crystal & space group & system & experimental value & theory & remark & result \\
\hline
rhombohedral ThCo3 & R-3m & - & - & r2SCAN meta-GGA & - & total magnetic moment per atom 0.70 μB per atom \\
LaScO3 & P3m1 & at 4.5 GPa & LaScO3 (Pnma) at ambient pressure: band gap = 6.0 eV (onset of optical conductivity) & GW (G0W0@PBE) & - & calculated min. direct gap 5.693 eV \\
monoclinic GeSi9C4 & Cm & - & - & PET-MAD-S 1.6 (machine-learned potential) & - & bulk modulus B0 133 GPa \\
orthorhombic W2IrPt & Pmm2 & - & - & r2SCAN meta-GGA & - & enthalpy of formation -0.28 eV per atom \\
rhombohedral Cd2Zn3SeTe4 & R3m & -2.4% axial strain in the [1-100] direction & - & MACE-MPA-0 (machine-learned potential) & - & volume per atom 30.9 A^3/atom \\
orthorhombic TaNb3O8 & Pmmm & - & - & r²SCAN+rVV10 & doubtful: it includes the strain energy of another functional's geometry & enthalpy of formation -2.86 eV per atom \\
ilmenite-type MgSnO3 & R-3 & - & - & HSE06@PBE & - & calculated min. direct gap 4.330 eV \\
tetragonal SrPd2As2 & I4/mmm & - & a = 4.376, c = 10.167 Å (ThCr2Si2-type, collapsed tetragonal, powder XRD) & DFT (PBEsol) & - & cell parameter a 4.360 Å; cell parameter along the c axis 10.22 Å; ρ 7.693 g/cm^3; nearest-neighbor distance averaged over all atoms 2.690 Å \\
beta-zirconium nitride chloride & - & (0001)-plane biaxial strain: -4.5%, cell clamped out of plane & unstrained ZrNCl (R-3m): smallest direct gap = 3.4 eV (at an unstated temperature, by optical absorption) & HSE06 hybrid DFT & - & calculated min. direct gap 3.683 eV \\
InAlN2 & Cm & +1.2% uniaxial strain along [010] & - & DFT (PBE) & - & CBM effective mass 0.16 m₀ \\
Cd2OS & P3m1 & - & - & optB86b-vdW & - & volume per atom 20.7 A^3/atom \\
monoclinic Ga3AlO6 & Cm & -1.5% equibiaxial strain in (001) & - & DFT (PBEsol) & doubtful & directional harmonic mean hole mass ⟨1/mh*⟩⁻¹ 2.857 m₀ \\